DFT results

PET-MAD-S 1.6 (machine-learned potential) run on orthorhombic K2Au4CdS4 (space group Ibam, No. 72) finished: average volume per atom = 25 Å3/atom; vs lab value: volume 24.60 Å³/atom (diffraction)
rigid-ion Morse (force field) run on scheelite-type zirconium silicate finished: average volume per atom = 10 Å3/atom; vs lab value: volume 10.09 Å³/atom (diffraction)
rVV10 run on cubic indium monofluoride (InF) (space group Fm-3m, No. 225) finished: average volume per atom = 21 Å3/atom
r²SCAN run on Ti3Co3SnSi2 (space group P-62m) finished: average volume per atom = 14 Å3/atom
rev-vdW-DF2 run on monoclinic PbSnBr2I2 (space group Pm, No. 6), +0.8% isotropic strain within the (001) plane finished: average volume per atom = 39 Å3/atom
CHGNet 0.3.0 (machine-learned potential) run on orthorhombic ordered GaAs0.8Sb0.2 (space group Imm2, No. 44), +0.5% isotropic strain within the (010) plane finished: average volume per atom = 25 Å3/atom
PBE run on orthorhombic ordered Ga0.5Al0.5N (space group Pmn2_1, No. 31) finished: average volume per atom = 11 Å3/atom
LDA run on NaGeI3 (space group Pm-3m) finished: average volume per atom = 38 Å3/atom